Calculated properties

MoSnSe4, sheet, on the lattice of VSnSe4; GGA-PBE; computed band gap: 0.00 eV
Sn2Au3Cu3 (Amm2, #38); PET-OMat-S (machine-learned potential); volume: 17.5 Å³/atom
TiNb4CN4 (C2/m); r²SCAN; lattice constant a: 10.34 Å; lattice constant b: 3.099 Å; lattice constant c: 7.637 Å; density: 7.614 g/cm³; mean distance to the nearest neighbour: 2.155 Å; β of the conventional cell: 119.7 °
VCoSe4 (Cmmm, #65); LDA; computed band gap: 0.00 eV
TiAl2BaO6 (R32, #155); GGA-PBE; density: 4.973 g/cm³; mean distance to the nearest neighbour: 1.932 Å; lattice constant a: 5.346 Å; lattice constant c: 13.56 Å; mean distance from the Ti site to its 3 nearest neighbours: 1.901 Å
Sn2Si3Ge5 (Imm2), +3% uniaxial strain along [010], other dimensions held; GFN1-xTB (tight binding); energy relative to the unstrained cell: 8.181 meV/atom; uniaxial stress, positive in tension: 3.440 GPa
In8Te3Se3S2 (P3m1, #156), -2.4% strain applied along the [1-100] axis; HSE06@PBE; computed smallest direct gap: 0.738 eV
SnSe2, nanosheet; GGA-PBE; ionization potential: 6.04 eV
InCuAgIr (Pmmm, #47); GGA-PBEsol; volume: 15.4 Å³/atom
rock-salt CdS; GGA-PBE; bulk modulus: 72 GPa [experiment: CdS (greenockite, P63mc): bulk modulus = 62.7 GPa (single crystal, 298 K, adiabatic)]
CSi4 (C2/m); PET-OMat-S (machine-learned potential); shear modulus (Hill average): 72.30 GPa; Young's modulus (Hill average): 178.1 GPa; Poisson's ratio (Hill average): 0.232; Vickers hardness (empirical estimate): 10.92 GPa; longitudinal speed of sound in a polycrystal: 8.943 km/s; transverse speed of sound in a polycrystal: 5.286 km/s
Ga2AgTi (Fm-3m, #225); LDA (VWN); magnetic moment: 0.01 μB/atom
Ga3InCd2O8 (R-3m, #166), (0001)-plane biaxial strain: +2.4%, cell clamped out of plane; GGA-PBEsol; computed smallest direct gap: 1.231 eV
W4S5Se3 (Cm, #8), -0.5% strain applied along the [001] axis; PBE+D3(BJ); longest distance from W to its first shell of neighbours: 2.530 Å; mean transverse strain: 0.084 %
paraelectric NbLiO3, at 6 GPa; PET-OMAD-S (machine-learned potential); volume: 10.2 Å³/atom [experiment: NbLiO3 (R-3c) at ambient pressure: volume = 10.29 Å³/atom (diffraction)]
Co3RuLi4O8 (R-3m, #166); CHGNet 0.3.0 (machine-learned potential) (remark: without LO-TO splitting); highest zone-center phonon: 568 cm-1
LaYAlGaO6 (R3); r²SCAN (remark: doubtful); hole mass (harmonic mean over directions): 1.713 m_e
antiperovskite Sc3InC (Pm-3m); r²SCAN; volume: 18.8 Å³/atom
Sn2S3Se (P3m1, #156); rev-vdW-DF2; formation energy: -0.46 eV/atom
hexagonal tungsten bronze W3NaO9 (P6/mmm, #191); GGA-PBEsol; density of states within about 0.4 eV of the Fermi level: 0.135 states/eV per atom
beta-Mn2V2O7 (C2/m), +3% biaxial strain in the (100) plane; r²SCAN; volume: 12.8 Å³/atom [experiment: unstrained Mn2V2O7 (C2/m): volume = 12.85 Å³/atom (diffraction)]
WTaS3Se (P3m1, #156), (0001) in-plane biaxial strain of -1%; PBE+D3(BJ); volume: 18.4 Å³/atom
MgCdCl4, sheet; HSE06@PBE; computed smallest direct gap: 5.773 eV
InTe (C2/m, #12), (001) in-plane biaxial strain of -1.5%; HSE06@PBE (remark: doubtful: the step to a band edge, which was taken from another method's bands, may not hold here); computed band gap: 0.51 eV [experiment: unstrained InTe (tetragonal TlSe-type, I4/mcm): band gap = 0.4 eV (77 K, scanning tunnelling spectroscopy)]